DFT results

trigonal Si5Ge in P3m1, trigonal | GGA-PBEsol | softest optical mode frequency at q = 0 (negative if unstable): 82.14 1/cm
triclinic OsSi4P4 in P1, triclinic, [010] axis strained uniaxially by +1.5% | r²SCAN | cell volume per atom: 17.0 Å³ per atom
AuCd-type NbPt | r²SCAN | cell volume per atom: 16.2 Å³ per atom
hexagonal Y2O3 in P-3m1, trigonal | PET-OMat-S (machine-learned potential) | cell volume per atom: 13.7 Å³ per atom; vs expt.: Y2O3 (Ia-3): volume 14.90 Å³/atom (295 K, diffraction)